First-principles data

As measured, unstrained Ba2LaO6Ru (P-1) has a volume of 15.59 Å³/atom (diffraction). HISS predicts that Ba2LaO6Ru in R-3 (+2% strain applied along the [11-20] axis) (remark: not the ground state) has a volume of 15 Å3/atom.
optB88-vdW predicts that Ge2NiPtTi2 in P-4m2 has a volume of 16 Å3/atom.
MACE-MPA-0 (machine-learned potential) gives Sr2Bi2O7 in Imma (+0.5% biaxial strain in the (010) plane) a volume of 16 Å3/atom.
DFT-r2SCAN predicts that Cs2PtSTe in Imm2 has a volume of 34 Å3/atom.
SCAN predicts that Al5As3Sb2 in Imm2 has a volume of 25 Å3/atom.
DFT-r2SCAN predicts that CaCu2 in Imma has a volume of 18 Å3/atom.
DFT-r2SCAN gives InZr6Al in P4/mmm a volume of 22 Å3/atom.
DFT-r2SCAN gives CdHg3Te4 in R3m (external pressure of 1.5 GPa) a volume of 34 Å3/atom.
DFT-PBEsol predicts that Sn2Sb3As3 in Fmm2 has a volume of 25 Å3/atom.
optPBE-vdW predicts that NiCu4 in I4/m has a volume of 12 Å3/atom.
DFT-PBEsol gives Co2InTi in Fm-3m a volume of 13 Å3/atom.
DFT-HSE06 gives Ta4V3 in P6/mmm a volume of 16 Å3/atom.